Benchmark for BaTiSe3 (P63/mmc)

### Lattice constant c
| source | value | notes |
|---|---|---|
| DFT-r2SCAN | 6.055 Å | calculated |
| expt. | 6.033 Å | 2H-BaNiO3 type |

### Band gap
| source | value | notes |
|---|---|---|
| rev-vdW-DF2 | 0.00 eV | calculated |
| rMS-RPBEl | 0.00 eV | calculated |
| vdW-DF-cx | 0.00 eV | calculated |
| DFT-PBE | 0.00 eV | calculated |
| SCAN | 0.00 eV | calculated |
| WC | 0.00 eV | calculated |
| optPBE-vdW | 0.00 eV | calculated |
| DFT (LDA) | 0.00 eV | calculated |
| DFT-PBEsol | 0.00 eV | calculated |
| PBEsol+DMFT | 0.00 eV | calculated |
| DFT-r2SCAN | 0.00 eV | calculated |
| DFT-HSE06 | 0.00 eV | calculated |
| r2SCAN+rVV10 | 0.00 eV | calculated |
| LAK | 0.00 eV | calculated |
| expt. | 0.2 eV | polarised FTIR transmission |

### Lattice constant a
| source | value | notes |
|---|---|---|
| DFT-r2SCAN | 7.083 Å | calculated |
| expt. | 7.054 Å | 2H-BaNiO3 type |